First-principles data

formula, symmetry, method, result, measured
Cs2Hg3Br8, Cm, r2SCAN+rVV10, number of electrons in occupied 5p states per Cs atom 6.0; DOS-weighted average of E − E_VBM over occupied Cs 5p states -6.61 eV; number of electrons in occupied 5d states per Hg atom 10; DOS-weighted average of E − E_VBM over occupied Hg 5d states -5.59 eV; number of electrons in occupied 4p states per Br atom 5.6; DOS-weighted average of E − E_VBM over occupied Br 4p states -1.24 eV, -
Ba2Nb2O7, "C2/m, No. 12", r2SCAN with spin–orbit coupling, SOC-corrected r2SCAN band gap 4.81 eV, -
CaAgGa, "P-6m2, No. 187", r²SCAN, enthalpy of formation -0.42 eV/atom, -
ZrI2, "P-1, No. 2", r2SCAN+rVV10, volume per atom 34.5 Å3/atom, ZrI2 (P21/m): volume = 31.61 Å³/atom (diffraction)